Computed values

According to DFT-HSE06, ThTe2 (space group P-3m1) has a computed minimum vertical gap between the valence and conduction bands of 2.25 eV.
At the DFT-HSE06 level, trirutile Ta₂VO₆ shows a computed minimum vertical gap between the valence and conduction bands of 1.46 eV and a computed electronic band gap Eg with SOC included of 1.45 eV.
According to DFT-HSE06, tetragonal Na₃SbS₄ (space group P-42₁c) has a computed minimum vertical gap between the valence and conduction bands of 3.10 eV and a computed electronic band gap Eg with SOC included of 3.09 eV.
According to DFT-HSE06, NaBaMg₂Cl₇ (space group Imma) has a computed minimum vertical gap between the valence and conduction bands of 6.38 eV and a computed electronic band gap Eg with SOC included of 6.23 eV.
At the r²SCAN+rVV10 level, LiSiON (space group Pca2₁) shows a computed minimum vertical gap between the valence and conduction bands of 6.29 eV.
According to r²SCAN+rVV10, CuBe2GaTe4 (space group I-42m) has a computed minimum vertical gap between the valence and conduction bands of 1.76 eV.
At the DFT-HSE06 level, Be2SnGeP4 (space group I-4) shows a computed minimum vertical gap between the valence and conduction bands of 1.85 eV.
According to DFT-HSE06, K₂CuSiO₄ (space group Pca2₁) has a computed minimum vertical gap between the valence and conduction bands of 3.14 eV.
At the DFT-HSE06 level, La₃YSe₆ (space group Ia-3) shows a computed minimum vertical gap between the valence and conduction bands of 2.76 eV and a computed electronic band gap Eg with SOC included of 2.65 eV.
According to DFT-HSE06, ScAl₃O₆ (space group R3) has a computed minimum vertical gap between the valence and conduction bands of 7.21 eV.
According to DFT-HSE06, LiHgGaS3 (space group Cc) has a computed minimum vertical gap between the valence and conduction bands of 2.82 eV, a computed electronic band gap Eg with SOC included of 2.80 eV, a density of 4.72 g/cm^3 and an energy above the convex hull of competing phases of 12 meV/atom.
According to DFT-HSE06, NaNO₃ (space group R-3) has a computed minimum vertical gap between the valence and conduction bands of 4.54 eV.
According to r²SCAN+U, MnAs₂O₄ (space group P4₂/mbc) has a computed minimum vertical gap between the valence and conduction bands of 2.33 eV.
According to DFT-HSE06, KNa₂VO₄ (space group I-42m) has a computed minimum vertical gap between the valence and conduction bands of 5.55 eV.
At the HSEsol level, Li₂ZnGaAlS₅ (space group C2) shows a computed minimum vertical gap between the valence and conduction bands of 4.08 eV, a density of 2.88 g/cm^3 and an energy above the convex hull of competing phases of 15 meV/atom.
Experimentally, CuTaO3 (R-3c) has a band gap of 2.23 eV (powder, diffuse reflectance). At the DFT-r2SCAN level, CuTaO₃ (space group P-1) shows a computed minimum vertical gap between the valence and conduction bands of 1.71 eV.